DFT results

At the r²SCAN level, orthorhombic NiBaO2(100) (Cmcm, orthorhombic) (t_film = 14.1 Å) shows a mean NN distance of 2.052 Å, a slab thickness between the outermost nuclei of 13.45 Å and a closest atom–atom distance of 1.802 Å. At the SevenNet-0 (machine-learned potential) level, tetragonal Al3Ru (P42/mnm, tetragonal) shows an enthalpy of formation of -0.49 eV per atom. According to GW (G0W0@r2SCAN), triclinic Ga7As5Sb2 (P1, triclinic) has a computed max. energy gap near EF of 0.945 eV and a computed highest occupied to lowest unoccupied eigenvalue gap of 0.945 eV. At the LDA level, tetragonal GaRh2YSi(100) (P4/nmm, tetragonal) (t_film = 8.1 Å) shows an E_vac − EF of 4.33 eV. According to r²SCAN, the neutral Ca vacancy in rhombohedral Ir3Ca2Si (R-3m, rhombohedral) (supercell size: 24 atoms, reference: pure elements) has a ΔEf of 3.05 eV. According to HSE06, tetragonal CoMgB (P4/nmm, tetragonal) has a computed electronic band gap of 0.00 eV. At the MACE-MPA-0 (machine-learned potential) level, monoclinic Cu2PdNi5Mg8 (P2/m, monoclinic) shows a GH of 32.51 GPa, an aggregate Young's modulus Y (VRH) of 85.85 GPa, a largest normal-mode wavenumber at the simulation cell's Brillouin-zone center of 284.8 cm^-1, a mixing enthalpy with respect to R-3m Mg4Pd3Cu and R-3m Mg4Ni3Cu of 3.997 meV/atom, a ν_VRH of 0.320 and a longitudinal sound velocity vl (polycrystalline) of 4.935 km/s. According to r2SCAN+rVV10, monoclinic Co3Se4O10Cl2 (C2/m, monoclinic) has a maximum local spin moment of 2.638 μ_B. According to r2SCAN+D4, a neutral Sb interstitial in Al3AsSb2 (P63mc) (48-atom cell, from the pure elements) (remark: doubtful: it includes the strain energy of another functional's geometry) has a ΔEf of 3.42 eV. According to BEEF-vdW, orthorhombic AlPt5(010) (Cmmm, orthorhombic) (t_film = 5.8 Å) has an E_vac − EF of 5.58 eV. At the HISS level, TlHgCl3 (Pnma) shows a computed electronic band gap of 4.08 eV. In experiments on it, the band gap is 2.74 eV (single crystal, 292 K, optical absorption edge). At the HSE06 level, the (110) surface of AgBSe2 (I-42d) (6.0 Å film) shows a valence band maximum below the vacuum level of 6.03 eV. At the HSE06 level, rhombohedral AlAg2Ba(10-10) (R-3m, rhombohedral) (t_film = 7.9 Å) shows a computed electronic band gap of 0.00 eV. At the PBEsol level, Ti4MnAu3 (P4/mmm) (remark: doubtful) shows a maximum local spin moment of 0.485 μ_B. At the optPBE-vdW level, tetragonal RhRu3Y2Si4 (P-4m2, tetragonal) shows a N(E) within ~0.4 eV of EF of 0.440 states/eV per atom. At the MACE-MPA-0 (machine-learned potential) level, trigonal Zr2C (P-3m1, trigonal) shows an average volume per atom of 17.3 Å³ per atom. At the PBEsol level, the (11-20) surface of MnCuGa (P-6m2) (10.2 Å film) shows a mean NN distance of 2.463 Å, a slab thickness between the outermost nuclei of 8.498 Å and a closest atom–atom distance of 2.335 Å. At the HISS level, a neutral N vacancy in TiNb3CN3 (Pm-3m) (32-atom cell) shows a N(E) within ~0.4 eV of EF of 0.333 states/eV per atom. According to r2SCAN+D3(BJ), tetragonal CuZr8(001) (I4/mmm, tetragonal) (t_film = 6.3 Å) has a γ_surf of 1.80 J m⁻². According to MS-PBEl, rhombohedral Ga8Pd6Mg(10-11) (R-3, rhombohedral) (t_film = 11.8 Å) (remark: doubtful: it includes the strain energy of another functional's geometry) has a γ_surf of 1.27 J m⁻². According to PBEsol, orthorhombic GaCu2La2(100) (Immm, orthorhombic) (t_film = 4.3 Å) has an E_vac − EF of 3.01 eV. According to PBEsol, orthorhombic MoCrC (Ima2, orthorhombic) has an enthalpy of formation of 0.11 eV per atom. At the HSE06 level, orthorhombic AlPt3Mg2(010) (Cmmm, orthorhombic) (t_film = 6.2 Å) shows a computed electronic band gap of 0.00 eV. According to vdW-DF2, a Pb-for-Al substitution in triclinic AlZnSiN3 (P1, triclinic) (substituted fraction x = 1/6) (remark: doubtful: it includes the strain energy of another functional's geometry) has a ΔE_sub of 7.58 eV. According to r2SCAN+SOC, orthorhombic Co3Si(010) (Cmcm, orthorhombic) (t_film = 3.7 Å) has a N(E) within ~0.2 eV of EF of 0.593 states/eV per atom, a maximum local spin moment of 1.906 μ_B and a magnitude of the largest atomic orbital magnetic moment of 0.078 μ_B. According to HSE06, orthorhombic WScO4(010) (Cmmm, orthorhombic) (t_film = 13.9 Å) has a N(E) within ~0.2 eV of EF of 0.224 states/eV per atom. At the PBEsol level, Pb2SSe (Fmmm) (remark: doubtful: the gap is so narrow that the bands may be inverted) shows an electron effective mass of 0.12 m_e. At the HSE06 level, LaPdP (P63/mmc) shows a computed electronic band gap of 0.00 eV. According to rev-vdW-DF2, monoclinic ordered In0.5Ga1.5NSb(010) (Cm, monoclinic) (t_film = 5.7 Å) has an E_vac − E_CBM of 4.37 eV. According to HSEsol, trigonal CrRbSe2(11-20) (P-3m1, trigonal) (t_film = 7.6 Å) has a computed electronic band gap of 1.03 eV. At the PBEsol+DMFT level, Ni substituting for Pt in Fe2Pt (Fd-3m) (1 in 8) shows a maximum dynamically screened moment of a d shell in the paramagnetic state of 2.184 μ_B and a largest instantaneous d-shell moment m_inst of 2.560 μ_B. At the PET-OMAD-S (machine-learned potential) level, monoclinic W3Ta4(010) (Cm, monoclinic) (t_film = 8.0 Å) shows a γ_surf of 3.44 J m⁻².